Task: estimate the DFT (PBEsol) result for orthorhombic Hg3STe2 (space group Imm2).
Answer: calculated electronic band gap 0.00 eV

Q: What does PBEsol+SOC give for FePt6Ni (space group P4/mmm) (+2% biaxial strain in the (001) plane)?
A: The net magnetization is 0.59 μB per atom.

Task: estimate the HSE06 hybrid DFT result for orthorhombic Zn2OCl2 (space group Fddd) (+1.5% uniaxial strain along [001], other dimensions held).
Answer: calculated electronic band gap 3.86 eV

Q: What does RPA@r²SCAN give for monoclinic TeAsI (space group Cm) (Pm order with 50% unlike pairs)?
A: The energy per atom referenced to the P21/m atomic arrangement is 10.51 meV per atom.

Task: estimate the DFT (PBEsol) result for orthorhombic Ir2Co3PtAl2 (space group Pmmm) (+1% biaxial strain in the (001) plane).
Answer: calculated electronic band gap 0.00 eV

Q: What does MACE-MPA-0 (machine-learned potential) give for orthorhombic Ti4IrNiAl6 (space group Imm2)?
A: The ΔEf is -0.52 eV/atom.

Task: estimate the r2SCAN meta-GGA result for monoclinic SrAg2Se2 (space group C2/c).
Answer: me* 0.21 m0

Task: estimate the OFR2 result for rhombohedral K2FeRuO6 (space group R3m).
Answer: DOS near EF (about ±0.2 eV) 0.268 states/eV per atom, degree of spin polarisation around EF -11.27 % and largest on-site spin moment 1.357 μB

Q: What does DFT-LDA give for orthorhombic NbIr2Co (space group Amm2) (remark: doubtful: it includes the strain energy of another functional's geometry)?
A: The energy difference ΔE with respect to the Cmcm phase is 22.97 meV per atom.

Q: What does DFT (PBEsol) give for rhombohedral Fr4CdP2 (space group R-3m) (remark: doubtful: the gap is so narrow that the bands may be inverted)?
A: The hole eff. mass (directional harmonic avg.) is 0.901 m0.

Task: estimate the PET-OMAD-S (machine-learned potential) result for orthorhombic Sr2Mg2SiGe (space group Ima2).
Answer: GH 31.95 GPa, isotropic Young's modulus in the Voigt–Reuss–Hill (VRH) scheme 76.18 GPa, Γ-point frequency of the computational cell's topmost phonon branch 289.8 cm^-1, energy per atom referenced to the P4mm atomic arrangement -0.429 meV per atom, νH 0.192 and longitudinal wave velocity of the polycrystalline aggregate 4.858 km s⁻¹

Q: What does r2SCAN meta-GGA give for Pb4CdTe5 (space group C2/m) (at 1.5 GPa)?
A: The atomic volume is 32.4 A^3/atom.

Q: What does r2SCAN meta-GGA give for BaAl4O7 (space group C2/c) (+1.2% uniaxial strain along [001])?
A: The me* is 0.43 m0.

Task: estimate the HSE12s result for VMo5N3 (space group P3m1).
Answer: DOS near EF (about ±0.2 eV) 0.405 states/eV per atom

Q: What does rev-vdW-DF2 give for trigonal cadmium oxide (CdO) (space group P3_221) (on the lattice of HgO)?
A: The DOS near EF (about ±0.4 eV) is 0.223 states/eV per atom and the νH is 0.298.

Task: estimate the r2SCAN meta-GGA result for orthorhombic Hf2Ti2In (space group Pmmm) (-2% biaxial strain in the (001) plane).
Answer: cell length a 3.143 Å, lattice parameter b 3.976 Å, unit-cell parameter c 15.80 Å, volumetric mass density 9.545 g/cm^3, average nearest-neighbor distance 2.965 Å and shortest Hf nearest-neighbour distance 2.907 Å

Task: estimate the r2SCAN meta-GGA result for an ultrathin sheet of ordered W0.5Mo0.5O3 (+1% biaxial strain in its plane) (remark: doubtful).
Answer: ionization energy 9.21 eV

Q: What does HSE06 hybrid DFT give for hexagonal VPt3 (space group P6_3/mmc) (spins ferromagnetic)?
A: The net magnetization is 0.28 μB per atom.
Experimentally, VPt3 (Pm-3m) has a saturation moment per atom of 0.025 μB (4.2 K, high-field magnetization to 150 kOe).

Q: What does DFT (PBEsol) give for ZrNbMn2Ge2 (space group P4mm)?
A: The atomic volume is 15.1 A^3/atom.

Q: What does r2SCAN meta-GGA give for ScNbRuIn (space group P4mm)?
A: The volumetric mass density is 7.857 g/cm^3, the average nearest-neighbor distance is 2.805 Å, the cell length a is 3.085 Å, the unit-cell parameter c is 7.858 Å and the avg. NN distance at the Nb site (13 neighbors) is 2.976 Å.

Q: What does DFT (PBEsol) give for W2Au (space group C2/m)?
A: The bulk modulus K is 256 GPa.

Task: estimate the LDA (VWN) result for orthorhombic MgZr4N5 (space group Immm) (+3% biaxial strain in the (001) plane).
Answer: DOS near EF (about ±0.2 eV) 0.264 states/eV per atom

Task: estimate the GFN1-xTB (tight binding) result for tetragonal In3PAs2 (space group I-4m2).
Answer: GH 16.73 GPa, isotropic Young's modulus in the Voigt–Reuss–Hill (VRH) scheme 45.75 GPa, C11 83.55 GPa, C12 38.72 GPa, C13 49.51 GPa and C33 73.45 GPa

Task: estimate the AM05 result for Au (space group R-3m).
Answer: DOS near EF (about ±0.2 eV) 0.286 states/eV per atom and average electron speed at the Fermi level 13.10 10⁵ m/s